First-principles data

WSSe in P-3m1, -1% axial strain in the [11-20] direction / LDA (remark: doubtful) / CBM effective mass 0.48 m₀
Li2SiO3 in Cmc21 / PBEsol / D_calc 2.534 g/cm^3 / average distance from each atom to its closest neighbor 1.726 angstrom / a-axis length 9.391 angstrom / unit cell dimension b 5.382 angstrom / c-axis length 4.666 angstrom / mean Si-site bond distance (CN = 4) 1.649 angstrom; vs measured: density 2.52 g/cm³ (298 K), a = 9.394, b = 5.404, c = 4.649 Å (298 K, diffraction, on the paper's own axes)
CsCl-type MnZn / rSCAN / magnetic moment 0.00 μB/atom
Mo6PtAl in Pm-3, +1.6% biaxial strain in the (110) plane / PBEsol / V/N 15.4 A^3/atom
Li2InAlS4 in I-4 / PET-MAD-S 1.6 (machine-learned potential) / minimum optical phonon frequency ω_min at the Γ point (imaginary modes negative) 113.9 cm^-1
ordered CdTe0.5Se0.5 in Cm, +1.5% axial strain in the [010] direction / r2SCAN / theoretical direct band gap 0.926 eV
ordered Mg0.5Zn0.5O in R-3m, under biaxial strain of +1% in the (0001) plane / CHGNet 0.3.0 (machine-learned potential) / strain energy 1.760 meV/atom / mean in-plane stress σ∥ (positive = tensile) 2.786 GPa
ferroelectric LiTaO3 in R3c, +2.4% biaxial strain in the (11-20) plane, other dimensions held / LDA / strain energy 12.43 meV/atom / mean in-plane stress σ∥ (positive = tensile) 7.709 GPa
ScGaAl4N6 in Cm / PBE / CBM effective mass 0.31 m₀
ordered Al0.75In0.25P in Amm2, +2.25% axial strain in the [100] direction / PBE (remark: without LO-TO splitting) / highest optical phonon frequency at Γ 420 cm^-1
Mn2CoSn in F-43m / PBEsol (remark: doubtful: it includes the strain energy of another functional's geometry) / enthalpy of formation 0.17 eV/atom
GeTe in Fm-3m, using the MnTe cell parameters / rVV10 (remark: doubtful) / D(E) averaged from about 0.2 eV below to about 0.2 eV above EF 0.047 states/eV per atom
double perovskite LiSr2ReO6 in Fm-3m / PBE0 / theoretical electronic band gap 3.82 eV
BiSbSTe2, two-dimensional (2D) nanosheet, ε_biax = -0.5% in plane / PBE+SOC / valence band maximum below the vacuum level 5.08 eV
NaBa4CrO6 in Cmcm / PBE+U / enthalpy of formation -2.55 eV/atom
LaNdO3 in P3m1, under biaxial strain of -1% in the (0001) plane / PBE / a-axis length 3.834 angstrom / c-axis length 6.225 angstrom / D_calc 6.940 g/cm^3 / average distance from each atom to its closest neighbor 2.384 angstrom / smallest first-neighbour distance of oxygen 2.289 angstrom / distance from O to its farthest first-shell neighbor 2.740 angstrom
AgNbO3 in Cmcm / r2SCAN / theoretical electronic band gap 1.16 eV; vs measured: AgNbO3 (phase not stated): band gap 2.8 eV (approximate)
wurtzite GaP in P63mc / r2SCAN / elastic stiffness constant C13 34.23 GPa / elastic stiffness constant C33 201.9 GPa / elastic stiffness constant C44 47.30 GPa / Poisson's ratio νH in the Hill approximation 0.231 / empirically estimated Vickers hardness 8.747 GPa / polycrystalline P-wave velocity 6.329 km s⁻¹; vs measured: GaP (F-43m): Poisson's ratio 0.31 (single crystal), Knoop hardness 8.34 GPa, longitudinal speed of sound 6.32 km/s (298 K)
CsCeO2 in P4/mmm, +1% uniaxial strain along [001] / PBE / V/N 24.0 A^3/atom
Pb2HfTiO6 in Pmm2 / PBE (remark: doubtful) / CBM effective mass 1.16 m₀
TiW2HfSi4 in Pmm2 / SevenNet-l3i5 (machine-learned potential) / V/N 15.7 A^3/atom
ordered Al0.5In1.5O3 in R3 / MACE-MPA-0 (machine-learned potential) / minimum optical phonon frequency ω_min at the Γ point (imaginary modes negative) 127.7 cm^-1
Sn2Re2S7Se in P3m1 / LDA / theoretical electronic band gap 0.00 eV
TiNbAlC in P-6m2 / PW91 / D(E) averaged from about 0.2 eV below to about 0.2 eV above EF 0.348 states/eV per atom